Calculated properties

PBEsol+DMFT predicts that FeB2 (Pmmn) has a highest long-lived on-site d-electron moment in the paramagnetic (PM) phase of 0.121 μB, a maximum equal-time d-shell moment of 1.672 μB and a ratio of the quasiparticle effective mass to the band mass of 1.242. DFT-PBEsol predicts that cubic ZnS ([001] axis strained by +2%, remaining dimensions unchanged) (remark: without LO-TO splitting) has a maximum zone-center phonon frequency (no LO-TO splitting) of 271 1/cm. When unstrained ZnS (F-43m) is measured, the highest zone-centre phonon is 277.5 cm⁻¹ (16 K, Raman scattering). DFT-r2SCAN gives LaNiO2 (P4/mmm) (-3% biaxial strain in the (100) plane) a density of states within about 0.2 eV of the Fermi energy of 0.123 states/eV per atom, a spin polarization around the Fermi energy of 51.41 % and a maximum local spin moment of 0.908 μB. DFT-r2SCAN gives wurtzite CdO (ε_[1-100] = +1%, uniaxial) a cell volume per atom of 16.5 A^3/atom. Experimentally, unstrained CdO (Fm-3m) has a volume of 12.94 Å³/atom (diffraction). DFT-PBEsol predicts that Ca3Al3Si2TaO14 (P321) has a Voigt–Reuss–Hill shear modulus of 44.97 GPa, a VRH Young's modulus of 118.7 GPa, an elastic modulus C11 of 151.8 GPa, an elastic modulus C12 of 75.91 GPa, an elastic modulus C13 of 78.33 GPa and an elastic modulus C33 of 235.8 GPa. EAM (force field) gives Zr4CuPd3Al4 (P2/m, monoclinic) a cell volume per atom of 17.7 A^3/atom. GW (G₀W₀@PBEsol) gives In2GaAl2N5 (Imm2) a calculated smallest valence-to-conduction band gap at the same k-point of 2.022 eV. r2SCAN+D3(BJ) gives 2H-SnS2 a calculated smallest valence-to-conduction band gap at the same k-point of 2.247 eV. When it is measured, the smallest direct gap is 2.88 eV (CdI2 type (C6), direct transition, optical absorption). DFT-r2SCAN gives Ba2Cd2In (Immm, orthorhombic) an EPC constant λ of 0.932 and an electronic mean free path at T = 300 K of 2.329 nm. Tersoff (force field) gives Si7Ge9 (P3m1) (+2.4% uniaxial strain along [0001], other dimensions held) a wavenumber of the lowest-lying optical phonon at the Brillouin zone centre (negative if imaginary) of 44.40 1/cm. DFT (LDA) predicts that Si4C3Ge (Pmm2, orthorhombic) (at p = 6 GPa) has a density of states within about 0.2 eV of the Fermi energy of 0.099 states/eV per atom. optPBE-vdW predicts that infinite-layer SrCuO2 has a density of states within about 0.2 eV of the Fermi energy of 0.189 states/eV per atom and a mean Fermi velocity ⟨v_F⟩ of 6.516 10⁵ m/s. DFT (LDA) gives MgZn3Se3Te (Pmm2) a formation enthalpy of -0.71 eV atom⁻¹. DFT-PBEsol gives PdMgF6 (R-3, rhombohedral) a calculated smallest valence-to-conduction band gap at the same k-point of 1.925 eV. HSE06+D3 gives HfSe2 (R-3m, rhombohedral) (under biaxial strain of -3% in the (0001) plane) a strain along the (0001) plane normal of 1.190 %. DFT-PBEsol gives CaLuS2 (P63/mmc, hexagonal) a density of states within about 0.2 eV of the Fermi energy of 0.324 states/eV per atom, a Voigt–Reuss–Hill shear modulus of 51.44 GPa, a VRH Young's modulus of 127.2 GPa, an elastic modulus C11 of 141.3 GPa, an elastic modulus C12 of 45.53 GPa and an elastic modulus C13 of 50.83 GPa. DFT (LDA) predicts that HfTiZnIn (P4mm, tetragonal) (under biaxial strain of +2.4% in the (001) plane) has a cell volume per atom of 17.4 A^3/atom. DFT-PBEsol gives SrLa2Cu (P4mm, tetragonal) (remark: without LO-TO splitting) a maximum zone-center phonon frequency (no LO-TO splitting) of 117 1/cm. DFT-r2SCAN predicts that MgCd3S2Se2 (R3m, rhombohedral) has a calculated energy band gap of 1.43 eV. DFT-HSE06 predicts that CaAs2 (P21/m, monoclinic) (remark: doubtful: it includes the strain energy of another functional's geometry) has a formation enthalpy of -0.81 eV atom⁻¹. DFT-HSE06 gives LaEuPd6Au4 (Immm) a cell volume per atom of 19.6 A^3/atom. DFT-HSE06 predicts that NbRh2Al3 (P4/mmm, tetragonal) has a density of states within about 0.4 eV of the Fermi energy of 0.281 states/eV per atom and a highest Gamma-point phonon wavenumber of the calculated cell of 415.9 1/cm. DFT-PBEsol predicts that CsRbCaH4 (I4mm, tetragonal) (shear strain of +4.5% between the [100] and [001] directions) has a calculated smallest valence-to-conduction band gap at the same k-point of 2.890 eV. DFT-PBEsol gives La2NiGa3 (Pmm2, orthorhombic) a B_0 of 74 GPa. DFT-PBEsol predicts that Ca4TiSiO8 (Cmmm, orthorhombic) (remark: doubtful) has a directionally averaged hole effective mass (harmonic mean) of 1.315 m_e. DFT (LDA) gives TiSi2C3 (P3m1) (-3% uniaxial strain along [0001]) a calculated energy band gap of 1.22 eV. DFT-HSE06 gives Ti4ZnInO2 (P-6m2, hexagonal) (remark: without LO-TO splitting) a maximum zone-center phonon frequency (no LO-TO splitting) of 475 1/cm. PBEsol+SOC predicts that FeCd2Ag (P4/mmm, tetragonal) (under biaxial strain of +2% in the (001) plane) has a net magnetic moment μ of 0.62 μB per atom. HISS gives Hf2Ge (I4/mcm) a calculated energy band gap of 0.00 eV. As measured, it has a band gap of 0 eV (metallic, no gap). DFT-r2SCAN gives La2PtAu (P4/mmm, tetragonal) a cell volume per atom of 25.6 A^3/atom. DFT-HSE06 predicts that V5Mo (Cmmm, orthorhombic) has a calculated energy band gap of 0.00 eV. DFT-PBEsol gives Cu2CdHfSe2Te2 (Fmm2) (+1% biaxial strain in the (001) plane) a cell volume per atom of 26.4 A^3/atom.